DFT results

According to DFT-HSE06, the sodium scandium sulfide NaSc₂S₃ (P6₃/mmc) has a calculated band gap of 0.0 eV.
At the DFT-r2SCAN level, CaNiGeN (P4/nmm) shows a calculated band gap of 0.0 eV.
At the DFT-HSE06 level, CsKI2 (R-3m) shows a calculated band gap of 4.9 eV.
According to DFT-HSE06, the potassium lanthanum praseodymium selenide K₄La₃PrSe₈ (R3̄m) (remark: 4f levels left out) has a calculated band gap of 2.9 eV.
According to DFT-HSE06, defect chalcopyrite CdAl$_{2}$S$_{4}$ has a calculated band gap of 3.9 eV. As measured, it has a band gap of 3.82 eV (single crystal, 295 K, transmittance and reflectance).
According to DFT-HSE06, RbNiUS3 (Cmcm) has a calculated band gap of 1.8 eV.
According to DFT-r2SCAN, Ca$_{2}$ZnAl$_{3}$ (Cm) has a calculated band gap of 0.0 eV.
At the DFT-HSE06 level, Cs$_{2}$Sn(IO$_{3}$)$_{6}$ (R$\bar{3}$) shows a calculated band gap of 4.6 eV.
According to DFT-r2SCAN, Pd$_{2}$HfSi (Cmcm) has a calculated band gap of 0.0 eV.
According to DFT-HSE06, Ti2VCl6 (C2/m) has a calculated band gap of 2.7 eV.
According to DFT-HSE06, Rb3YAc2O6 (C2/m) has a calculated band gap of 4.5 eV.
At the DFT-HSE06 level, AuIn$_{2}$S$_{3}$Cl (R$\bar{3}$m) shows a calculated band gap of 1.0 eV.
At the DFT-r2SCAN level, Cs8Ga5H15 (Fd-3) shows a calculated band gap of 3.0 eV.
According to DFT-HSE06, C$_{9}$H$_{7}$ClN$_{2}$O$_{2}$ (P$\bar{1}$) has a calculated band gap of 2.3 eV.
According to GW (G₀W₀@r²SCAN), Ca2MnSbO6 (P21/m) has a calculated band gap of 1.9 eV.
According to DFT-HSE06, CeWO5 (C2/c) has a calculated band gap of 2.8 eV.
According to DFT-r2SCAN, La$_{6}$YRh$_{4}$ (P1) has a calculated band gap of 0.0 eV.
At the DFT-HSE06 level, C$_{5}$H$_{4}$Br$_{13}$Cu$_{5}$N (P$\bar{1}$) shows a calculated band gap of 1.7 eV.
At the r²SCAN+U level, CaCo(SO$_{4}$)$_{2}$ (C2/m) shows a calculated band gap of 3.8 eV.
At the DFT-HSE06 level, Na$_{3}$NdPm$_{2}$Te$_{6}$ (C2/m) (remark: 4f levels left out) shows a calculated band gap of 1.7 eV.
At the DFT-HSE06 level, Rh$_{2}$Te$_{2}$BrCl (Cm) shows a calculated band gap of 1.5 eV.
According to DFT-HSE06, Ba$_{3}$Hf$_{2}$TiO$_{9}$ (P$\bar{3}$m1) has a calculated band gap of 4.2 eV.
At the DFT-HSE06 level, NaIrF$_{6}$ (R$\bar{3}$) shows a calculated band gap of 2.0 eV.
According to DFT-HSE06, K$_{2}$Ni$_{3}$Te$_{4}$ (Fmmm) has a calculated band gap of 0.9 eV.
At the DFT-HSE06 level, C9H13N5O6 (P-1) shows a calculated band gap of 3.0 eV.
According to DFT-HSE06, MnTa3Te8 (R3m) has a calculated band gap of 0.0 eV.
At the DFT-r2SCAN level, CsRbNpF6 (P-31c) shows a calculated band gap of 2.0 eV.
At the DFT-HSE06 level, SrCmVO$_{4}$ (Aem2) shows a calculated band gap of 2.5 eV.
At the GW (G₀W₀@r²SCAN) level, Ca$_{3}$Ga$_{2}$P$_{4}$ (C2/c) shows a calculated band gap of 2.0 eV.
At the GW (G₀W₀@r²SCAN) level, InBF4 (Pnma) shows a calculated band gap of 7.8 eV.
At the DFT-HSE06 level, SrPt(PO$_{4}$)$_{2}$ (C2/m) shows a calculated band gap of 3.4 eV.
According to DFT-HSE06, LiLuSe2 (R-3m) has a calculated band gap of 2.5 eV.